[r²SCAN+U] SrBiCoSbO6 (R3, #146): maximum on-site magnetic moment = 2.62 μB, spontaneous magnetization = 0.00 T, energy by which FM order is favored over the best competing order = -1 meV per magnetic atom
[r²SCAN] GeSiO4 (I-4, #82): shear modulus of elasticity = 25 GPa, E = 58 GPa
[r²SCAN+rVV10] (110)-oriented SnGeS3 surface (P2_1/c, #14): specific surface energy = 0.23 J m⁻²
[r²SCAN] ZnInHfN3 (R3m, #160): density = 9.01 g/cm^3, energy relative to competing phases = 82 meV atom⁻¹, cohesive energy (E_coh) = 4.83 eV atom⁻¹
[r²SCAN] Hf3V8Cr (P3m1): shear modulus of elasticity = 40 GPa, E = 108 GPa
[r²SCAN] (21-30)-oriented NaZnAsO4 surface (P6_3, #173) (remark: perhaps lowered by a distortion): specific surface energy = 0.90 J m⁻²
[r²SCAN] LiMn2Ga (P4/mmm, #123): V/N = 14.4 Å^3/atom
[HSE06] Sr3La2Sb4 (P4_12_12, #92): magnetization M = 0.00 Bohr magnetons per atom
[r²SCAN] ScTa3N6 (P2_1/c, #14): V/N = 10.2 Å^3/atom
[r²SCAN+rVV10] HfSiF8 (Pnma): density = 5.38 g/cm^3, cohesive energy (E_coh) = 5.54 eV atom⁻¹
[GGA-PBEsol] VSi4C5 (I-4, #82): magnetization M = 0.10 Bohr magnetons per atom
[r²SCAN] SrZrO3 (R-3m, #166): V/N = 19.9 Å^3/atom; vs measured: SrZrO3 (Pnma): volume 13.79 Å³/atom (diffraction)
[r²SCAN+rVV10] CoPt2Te4 (Fd-3m, #227): V/N = 23.5 Å^3/atom
[r²SCAN+U] NiTe2O5 (Pnma, #62): maximum on-site magnetic moment = 1.70 μB, spontaneous magnetization = 0.00 T, energy by which FM order is favored over the best competing order = -4 meV per magnetic atom
[r²SCAN+rVV10] (001)-oriented K2NiC25N(PF6)F4 surface (P1, #1): specific surface energy = 0.17 J m⁻²
[r²SCAN+U+rVV10] TiSbO2(CO3) (P21/m): density = 4.19 g/cm^3, total DOS at the Fermi energy = 0.037 per eV per atom
[r²SCAN] LiGa6As9 (F-43m): density = 4.99 g/cm^3, energy relative to competing phases = 113 meV atom⁻¹, cohesive energy (E_coh) = 3.08 eV atom⁻¹, total DOS at the Fermi energy = 0.20 per eV per atom
[r²SCAN] TaMnAl (Cmcm, #63): maximum on-site magnetic moment = 2.90 μB, spontaneous magnetization = 0.00 T, abs((N_↑ − N_↓)/(N_↑ + N_↓)) at E_F = 0.00 %, energy by which FM order is favored over the best competing order = -144 meV per magnetic atom
[r²SCAN] CaSO4 (Cm, #8): V/N = 19.3 Å^3/atom; vs measured: CaSO4 (Cmcm): volume 12.73 Å³/atom (diffraction)
[r²SCAN+rVV10] TiSn2As4 (I-4, #82): magnetization M = 0.00 Bohr magnetons per atom
[r²SCAN+rVV10] Zn2GaSbN4 (Pc): magnetization M = 0.00 Bohr magnetons per atom
[r²SCAN+U] CuCoO2 (P-1, #2): V/N = 12.4 Å^3/atom; vs measured: CuCoO2 (R-3m): volume 10.05 Å³/atom (diffraction)
[r²SCAN+rVV10] MgBeTe2 (Pmc21): V/N = 27.6 Å^3/atom
[r²SCAN+rVV10] Cu2SnO5 (P2_1/c, #14): maximum on-site magnetic moment = 0.89 μB, spontaneous magnetization = 0.00 T
[HSE06+D3] MgCr2Te4 (Fd-3m, #227): V/N = 26.3 Å^3/atom
[HSEsol] CdTe (Pbca, #61): formation energy from the elements = -0.49 eV atom⁻¹; vs measured: CdTe (zincblende, F-43m): formation enthalpy -100 kJ/mol, or -0.518 eV/atom
[r²SCAN] ScMoBe4 (P6_3/mmc, #194): shear modulus of elasticity = 96 GPa, E = 231 GPa
[r²SCAN] Bi6IrO12 (R-3, #148): V/N = 14.2 Å^3/atom
[r²SCAN+U] GaV2O4 (P2/c, #13) (remark: not an altermagnet): spin polarisation of the current along its most favourable direction = 0.00 %, largest altermagnetic band splitting = 0.00 eV, average AM spin splitting = 0.000 eV
[r²SCAN] Mg2(SO4)S (Pna2_1, #33): computed E_g = 4.85 eV
[r²SCAN] Mg4Si (R-3m, #166): magnetization M = 0.00 Bohr magnetons per atom
[r²SCAN+U] Ni3VO5 (P21/m): computed E_g^dir = 1.31 eV